Computed values

compound  space group  system  method  remark  result  expt.
Ge3Si3N8  P-6  -3% biaxial strain in the (0001) plane, other dimensions held  PBEsol  -  mean electron effective mass 0.41 electron masses  -
chromium diselenide  -  freestanding sheet, in-plane uniaxial ε = +2%, ⊥ shortest lattice translation  r²SCAN  -  work function 6.10 eV  -
TaCuRhCo  Pmmm  at 7.5 GPa  PBE  -  density of states within about 0.2 eV of the Fermi level 0.184 states/eV per atom; mean Fermi velocity 4.547 10⁵ m/s  -
NaGaSSe  R3m, #160  -  PBE+D3(BJ)  -  lowest optical phonon at the zone centre (negative if imaginary) -33.59 cm⁻¹  -
aluminum oxychloride  Pmmn, #59  uniaxially strained by +2% along [100], zero transverse strain  PBE+D3(BJ)  -  lowest optical phonon at the zone centre (negative if imaginary) 119.3 cm⁻¹  -
ordered AlAs$_{0.5}$Sb$_{0.5}$  P4/mmm, #123  pressurized to 1 GPa  LDA  doubtful  mean Fermi velocity 6.287 10⁵ m/s  -
Nb2O5  P2/m  -  HSE06@PBE  -  computed smallest direct gap 4.327 eV  Nb2O5 (orthorhombic T-phase, Pbam): band gap = 3.42 eV (powder, UV-vis spectroscopy)
SnGe$_3$Si$_2$N$_8$  Pm, #6  (001)-plane biaxial strain: +3.6%  PBE  -  volume 13.1 Å³ per atom  -
AlB3N3P  Cm  -  GFN1-xTB (tight binding)  without LO-TO splitting  highest zone-center phonon frequency 1326 cm⁻¹  -
ordered Si$_{2.5}$Ge$_{0.5}$C$_2$  Imm2, #44  -  PET-OMat-S (machine-learned potential)  -  formation energy 0.01 eV per atom  -
InGa2As3  I-4m2  -  PBEsol  -  lowest optical phonon at the zone centre (negative if imaginary) 54.14 cm⁻¹  -
9R lithium  -  +2% strain applied along the [0001] axis  BLYP  without LO-TO splitting  highest zone-center phonon frequency 264 cm⁻¹  -
intermetallic Mn$_6$Pt$_5$Co  Pmmm, #47  -  PBEsol  -  net magnetic moment 2.20 μB per atom  -
InGa$_3$As$_3$Sb  Pmm2, #25  -  PET-OMat-S (machine-learned potential)  without LO-TO splitting  highest zone-center phonon frequency 244 cm⁻¹  -
alpha-boron  -  under +3.6% shear between [1-100] and [0001]  PBE  -  mean electron effective mass 0.68 electron masses  unstrained B (β-rhombohedral, R-3m): electron mass = 4.5 m_e
Nb3WO8  C2/m  -  r²SCAN  -  shortest distance from O to its first shell of neighbours 1.952 Å; longest distance from O to its first shell of neighbours 2.096 Å  -
hcp Au  P63/mmc  -  EAM (force field)  -  volume 17.0 Å³ per atom  volume = 17.77 Å³/atom (diffraction)
KH$_3$F$_4$  R-3c, #167  +1.5% strain applied along the [1-100] axis  LDA  doubtful: it relaxed to a cell whose proportions differ from the given one's by over 8%  energy relative to the unstrained cell 0.345 meV/atom; uniaxial stress, positive in tension 0.769 GPa  -
zirconia  P4$_2$/nmc, #137  +1% strain applied along the [110] axis  PET-OMat-S (machine-learned potential)  -  lowest optical phonon at the zone centre (negative if imaginary) 82.19 cm⁻¹  -
tantalum phosphide  P6$_3$/mmc, #194  pressurized to 2.5 GPa  PBEsol  without LO-TO splitting  highest zone-center phonon frequency 438 cm⁻¹  TaP (I41md) at ambient pressure: highest zone-centre phonon = 411 cm⁻¹ (single crystal, Raman at room temperature)
platinum palladium selenide (PtPdSe$_4$)  P2$_1$/c, #14  -  rSCAN  -  computed band gap 0.25 eV  -
ordered Al$_{1.5}$Ga$_{0.5}$O$_3$  R-3, #148  -  PBE  -  energy relative to the R3 order 1.290 meV/atom  -
tantalum tungsten carbide (Ta$_3$W$_2$C$_5$)  I4/mmm, #139  (001)-plane biaxial strain: -0.8%  PBE  -  strain normal to the (001) plane 0.321 %  -
ordered Sn$_{0.5}$Ge$_{0.5}$N  I-42d, #122  -  PBEsol  -  volume 14.2 Å³ per atom  -